Calculated properties

Task: estimate the BLYP result for CrZn2Ge2 (Imm2) (remark: doubtful: it relaxed to a cell whose proportions differ from the given one's by over 8%).
Answer: mean atomic volume 20 Å³ per atom

Q: What does SevenNet-0 (machine-learned potential) give for Cd2ZnO3 (P-6m2)?
A: The mean atomic volume is 15 Å³ per atom.

Task: estimate the DFT (LDA) result for AgCu2Al (F-43m).
Answer: formation energy -0.1 eV per atom

Task: estimate the DFT-PBEsol result for M'-TaDyO4 (remark: not the ground state).
Answer: unit cell dimension a 5.119 Å, b lattice parameter 5.434 Å, c 5.302 Å, mass per unit volume 9.244 g/cm³, nearest-neighbor distance averaged over all atoms 1.981 Å and lattice angle β of the conventional cell 96.99 deg
Measurements on it find a = 5.14 Å (on the paper's own axes).

Task: estimate the rVV10 result for a 2D sheet of InCuP2Se6 (+2% uniaxial strain along the shortest lattice vector).
Answer: VBM depth below vacuum 5.1 eV

Q: What does DFT-PBE give for Al2GaInSc8N12 (P-1) ((001) in-plane biaxial strain of -1.5%)?
A: The calculated bandgap is 0.8 eV.

Q: What does DFT-PBEsol give for sidorenkite (MnNa3CPO7) (uniaxially strained by -2% along [001])?
A: The electron effective mass is 0.54 m_e.

Q: What does PET-OMat-S (machine-learned potential) give for TiGe3C4 (P3m1)?
A: The mean atomic volume is 13 Å³ per atom.

Task: estimate the DFT (LDA) result for SnSi3C2Ge2 (P3m1).
Answer: density of states within about 0.4 eV of the Fermi energy 0.131 states/eV per atom

Q: What does PET-OMAD-S (machine-learned potential) give for InGaBN3 (P3m1) (remark: without LO-TO splitting)?
A: The highest phonon wavenumber at q = 0 (without LO–TO splitting) is 1114 cm^-1.

Q: What does PBE0 give for MgAu2SiS4 (Pmn21)?
A: The calculated lowest direct band-gap energy E_dir is 3.546 eV.

Task: estimate the DFT-r2SCAN result for L10 PdFe (P4/mmm) (under 7.5 GPa pressure).
Answer: wavenumber of the lowest-lying optical phonon at the Brillouin zone centre (negative if imaginary) 181.1 cm^-1

Task: estimate the PW91 result for a 2D sheet of ordered WSe1.5S0.5 (isotropic in-plane strain of +1%) (remark: doubtful).
Answer: VBM depth below vacuum 5.3 eV

Task: estimate the rSCAN result for Na2SO4-V ((001) in-plane biaxial strain of +3%).
Answer: electron effective mass 0.53 m_e

Q: What does DFT-PBE give for a 2D sheet of WSe2 (isotropic in-plane strain of +1.2%)?
A: The work function Φ is 5.0 eV.

Q: What does PET-OMAD-S (machine-learned potential) give for B1 MgO (under biaxial strain of +2.4% in the (111) plane, other dimensions fixed)?
A: The elastic strain energy is 13.19 meV/atom and the mean in-plane stress σ∥ (positive = tensile) is 8.760 GPa.